DFT results

Formula, Space group, Case, Method, Remark, Formation energy from the elements [eV atom⁻¹], measured
TiGaAl2As4, "P-4m2, tetragonal", -, rVV10, -, -0.34, -
SiGeS4, Pbcm, 2 + 2 superlattice, PBE+D3(BJ), -, -0.56, -
GeS2, Ibam, -, MACE-MPA-0+D3(BJ) (machine-learned potential), -, -0.39, "GeS2 (P21/c): formation enthalpy = -125 kJ/mol (at 298 K, by fluorine bomb calorimetry)"
In2AlAs2Sb, "Imm2, orthorhombic", -, PBE, -, -0.22, -
V2TaTiC4, "P2/c, monoclinic", 2 + 2 superlattice, PBE, -, -0.65, -
ordered Hf0.25Zr0.25Ti0.5Ge, "Pmm2, orthorhombic", 1 + 1 superlattice, MS2, doubtful: it includes the strain energy of another functional's geometry, -0.57, -
ordered Al0.5Ga0.5P0.5As0.25Sb0.25, "Cm, monoclinic", 2 + 2 superlattice, PBEsol, -, -0.32, -
Zr2Ti2NbWN6, "P3m1, trigonal", 1 + 1 superlattice, PET-MAD-S 1.6 (machine-learned potential), -, -1.46, -
ZrS2, -, sheet, r2SCAN, doubtful: it includes the strain energy of another functional's geometry, -1.79, -
In2Al2As2BiSb, "Pmm2, orthorhombic", 1 + 1 superlattice, PET-OMAD-S (machine-learned potential), -, -0.12, -
TiSnSe4, "I-4, tetragonal", 1 + 1 superlattice, SevenNet-l3i5 (machine-learned potential), -, -0.63, -
ordered SiTe0.5S1.5, "C2, monoclinic", -, PET-MAD-S 1.6+D3(BJ) (machine-learned potential), -, -0.61, -
HfZrSeSTe2, Pm, 1 + 1 superlattice, PBE+D3(BJ), -, -1.17, -
ordered Mg0.25Zn0.25Cd0.5Te, "Pmm2, orthorhombic", 1 + 1 superlattice, BLYP, doubtful: it includes the strain energy of another functional's geometry, -0.63, -
ScYInGaN4, "R-3m, rhombohedral", 2 + 2 superlattice, SevenNet-l3i5 (machine-learned potential), -, -0.80, -
Co3Ir, "P63/mmc, hexagonal", -, r2SCAN, doubtful: it includes the strain energy of another functional's geometry, -0.01, -
ordered Cd0.5Hg0.5Te, "P3m1, trigonal", -, PBEsol, -, -0.24, -
Hf2SnSiO8, P-1, 1 + 1 superlattice, SevenNet-l3i5+D3(BJ) (machine-learned potential), -, -2.82, -
SrPdPt, "Imma, orthorhombic", 1 + 1 superlattice, vdW-DF2, doubtful: it includes the strain energy of another functional's geometry, -0.90, -
LiCdB2, "P-3m1, trigonal", 4 + 4 superlattice, PBE, doubtful: it includes the strain energy of another functional's geometry, 0.23, -
Cs2CdPbBr6, P4/mmm, 2 + 2 superlattice, PBEsol, -, -1.38, -
ZrSeTe, -, nanosheet, MACE-MPA-0 (machine-learned potential), doubtful: it includes the strain energy of another functional's geometry, -1.03, -
MnNiSeTe, "P3m1, trigonal", -, revTPSS, doubtful: it includes the strain energy of another functional's geometry, -0.23, -
Cu3TeSe, "Pmm2, orthorhombic", 3 + 3 superlattice, r2SCAN, doubtful: it includes the strain energy of another functional's geometry, -0.09, -
LiCuClBr, "Pm, monoclinic", 1 + 1 superlattice, PBE+D3, doubtful: it includes the strain energy of another functional's geometry, -1.28, -
Sr2ZrTiO6, Pmm2, -, LAK, doubtful: it includes the strain energy of another functional's geometry, -3.54, -
NaCuIn2I8, "P3m1, trigonal", 1 + 1 superlattice, LDA, doubtful: it includes the strain energy of another functional's geometry, -0.73, -
TiSe2, I-42d, -, LAK, doubtful: it includes the strain energy of another functional's geometry, -0.97, -
ordered CdS0.75Se0.25, "Amm2, orthorhombic", -, r2SCAN, doubtful: it includes the strain energy of another functional's geometry, -0.78, -
half-Heusler MgCuSb, -, -, r2SCAN, -, -0.34, -
ordered CdPbS0.5Se0.5Te, "Pm, monoclinic", 1 + 1 superlattice, LDA, doubtful: it includes the strain energy of another functional's geometry, -0.29, -
Ba3SrBiSb, "Imm2, orthorhombic", 1 + 1 superlattice, optB88-vdW, -, -0.90, -